DFT results

* rhombohedral BiFeO3 (R3c), +0.75% biaxial strain in the (0001) plane: SevenNet-l3i5 (machine-learned potential) average volume per atom 13.1 Å³ per atom [measured: unstrained BiFeO3 (R3c): volume = 12.48 Å³/atom (diffraction)]
* Mg₅ZnSe₆ (C2/m, no. 12): GGA-PBEsol Debye temperature from elastic constants 370.8 K